{"compound": "Ti2CuAl3", "space_group": "P3m1", "method": "DFT (r2SCAN)", "remark": "without LO-TO splitting", "maximum zone-center phonon frequency (no LO-TO splitting) [cm⁻¹]": 344}
{"compound": "Na2HfO3", "space_group": "C2/c", "method": "DFT (PBEsol)", "average volume per atom [Å3/atom]": 15}
{"compound": "Föppl-structure LiO", "method": "PET-MAD-S 1.6 (machine-learned potential)", "average volume per atom [Å3/atom]": 8, "experiment": "volume 8.47 Å³/atom (diffraction)"}
{"compound": "Ba2ZnTe2F2", "space_group": "P-4m2", "method": "HISS", "theoretical E_gap [eV]": 2.7}
{"compound": "SrPbMgO2ICl", "space_group": "Cm", "system": "fixed SrPbCdO2ICl cell", "method": "hybrid DFT (HSE06)", "lowest zone-center optical phonon frequency (negative if imaginary) [cm⁻¹]": 42.37}
{"compound": "LaHgS2", "space_group": "Pmma", "method": "DFT (r2SCAN)", "lowest zone-center optical phonon frequency (negative if imaginary) [cm⁻¹]": -207.1}
{"compound": "Zr2NS", "space_group": "P63/mmc", "system": "on the lattice of Zr2CS", "method": "DFT (r2SCAN)", "mean nearest-neighbour (NN) spacing [Å]": 2.408, "avg. NN distance at the N site (6 neighbors) [Å]": 2.303}
{"compound": "Ba4SrAu2O8", "space_group": "I4/mmm", "method": "MACE-MPA-0 (machine-learned potential)", "ΔH_f [eV per atom]": -2.0}
{"compound": "Au3Sn6BiSb2", "space_group": "C2/m", "system": "+1.5% uniaxial strain along [001], other dimensions held", "method": "hybrid DFT (HSE06)", "density of states within about 0.4 eV of the Fermi energy [states/eV per atom]": 0.403, "E_strain [meV per atom]": 1.641, "applied uniaxial stress (σ > 0 for tension) [GPa]": 1.205}
{"compound": "Mg2YBiO6", "space_group": "R3", "method": "DFT (r2SCAN)", "remark": "without LO-TO splitting", "maximum zone-center phonon frequency (no LO-TO splitting) [cm⁻¹]": 622}
{"compound": "MgHg2Zn2S5", "space_group": "R3m", "method": "PET-MAD-S 1.6 (machine-learned potential)", "arithmetic mean of the Voigt and Reuss shear moduli [GPa]": 19.39, "Hill Young's modulus E_H [GPa]": 52.68, "elastic stiffness c11 [GPa]": 85.51, "elastic stiffness c12 [GPa]": 49.28, "elastic stiffness c13 [GPa]": 45.52, "elastic stiffness c33 [GPa]": 108.9}
{"compound": "Hf2Zr2Se3S2Te3", "space_group": "Pm", "method": "HSE06+D3(BJ)", "average volume per atom [Å3/atom]": 25}
{"compound": "MgAs2O6", "space_group": "P-31m", "system": "ε_[11-20] = -0.8%, uniaxial", "method": "DFT (LDA)", "E_strain [meV per atom]": 0.576, "applied uniaxial stress (σ > 0 for tension) [GPa]": -2.308}
{"compound": "gamma-InSe", "space_group": "R3m", "system": "+4.5% shear, axes [1-100] and [0001]", "method": "HSE06+D3", "mean nearest-neighbour (NN) spacing [Å]": 2.637, "shortest In nearest-neighbour distance [Å]": 2.636, "longest In–neighbour distance in the first coordination sphere [Å]": 2.787}
{"compound": "La4N3", "space_group": "Pm-3m", "system": "on the lattice of Y4N3", "method": "DFT (r2SCAN)", "mean nearest-neighbour (NN) spacing [Å]": 2.450, "average distance from the La site to its first coordination shell [Å]": 2.450}
{"compound": "Mn2Fe4AlSn5", "space_group": "Immm", "method": "DFT (r2SCAN)", "density [g/cm^3]": 7.322, "mean nearest-neighbour (NN) spacing [Å]": 2.630, "lattice constant a [Å]": 5.239, "b-axis lattice constant [Å]": 9.005, "cell length c [Å]": 9.171, "average bond length from Sn to its 6 closest atoms [Å]": 2.706}